- GeSiO4 (Fmmm), at 12 GPa: PBEsol (remark: doubtful) hole eff. mass (directional harmonic avg.) 1.831 m₀
- SiS2-type beryllium chloride: rev-vdW-DF2 volume per atom 22 Å³/atom [measured: volume = 22.58 Å³/atom (diffraction)]